DFT results

monoclinic KCu2ClF5 (space group Cc) was studied in r2SCAN+rVV10, where its computed direct gap Eg^dir equals 0.21 eV.
trigonal AgScP2S6 (space group P-31c) was studied in PBE, where its computed direct gap Eg^dir equals 2.04 eV.
monoclinic USb2O6 (space group C2/m) was studied in HSE06, where its computed direct gap Eg^dir equals 2.60 eV.
rock-salt RbF (space group Fm-3m) was studied in HSE06, where its computed direct gap Eg^dir equals 7.62 eV and its calculated density equals 3.77 g/cm^3. Measurements on RbF (Fm-3m) find a band gap of 10.0 eV (approximate value) and a density of 3.843 g/cm³ (rock salt, polycrystal).
Within HSE06, triclinic lanthanum cobaltite (LaCoO3) (space group P-1) is found to have a computed direct gap Eg^dir of 2.63 eV and a calculated density of 7.21 g/cm^3. In experiments on LaCoO3 (perovskite, R-3c), the density is 7.3 g/cm³ (from unit-cell volume). In experiments on LaCoO3 (rhombohedral distorted perovskite, R-3c), the band gap is 0.6 eV.
Within HSE06, rhombohedral Sr2Y2As3Cl (space group R-3m) is found to have a computed direct gap Eg^dir of 1.50 eV.
Within HSE06, TlPS3 (space group Immm) is found to have a computed direct gap Eg^dir of 2.66 eV.
Within r2SCAN, trigonal MnAs2O6 (space group P-31m) is found to have a computed direct gap Eg^dir of 2.10 eV.
tetragonal KInTe2 (space group I-4m2) was studied in HSE06, where its computed direct gap Eg^dir equals 1.66 eV.
tetragonal mercury selenide (HgSe) (space group P4_2/n) was studied in HSE06, where its computed direct gap Eg^dir equals 1.95 eV. When HgSe (F-43m) is measured, the band gap is 0.0 eV (zero-gap material).
orthorhombic lithium metathiogermanate (Li2GeS3) (space group Cmc2_1) was studied in r2SCAN+rVV10, where its computed direct gap Eg^dir equals 3.00 eV.
Within r2SCAN+U, Ba2CeUO6 (space group C2/m) is found to have a computed direct gap Eg^dir of 1.23 eV.